DFT results

1. La2Ag2O5 (space group C2/m), at 8 GPa: GGA-PBEsol volume 14 Å³ per atom
2. Ca6Se3TeS2 (space group C2/m): GGA-PBEsol volume 25 Å³ per atom
3. Ca2BN2Br (space group R-3m): PET-OMAD-S (machine-learned potential) volume 18 Å³ per atom
4. V$_{2}$Fe intermetallic (space group P-3m1): PET-OMat-S (machine-learned potential) volume 12 Å³ per atom
5. calcium titanium copper germanide (CaTiCu$_{2}$Ge) (space group I-4m2): r²SCAN volume 18 Å³ per atom
6. SrCaAuSb (space group F-43m): r²SCAN volume 28 Å³ per atom
7. PbSi4O9 (space group C2): GGA-PBEsol volume 11 Å³ per atom
8. AgCuIn2Te4 (space group I-4): r2SCAN+SOC volume 32 Å³ per atom
9. yttrium silver germanide (Y$_{2}$AgGe) (space group Amm2): AM05 volume 23 Å³ per atom
10. Mo$_{2}$InSn$_{3}$ intermetallic (space group Fmm2): GGA-PBEsol volume 20 Å³ per atom
11. NiSn4 (space group Fmmm): GGA-PBEsol volume 23 Å³ per atom
12. pyrite-type silica, at 3 gigapascals: vdW-DF3-opt1 volume 7 Å³ per atom; vs experimental value: SiO2 (P3221) at ambient pressure: volume = 12.58 Å³/atom (298 K, diffraction)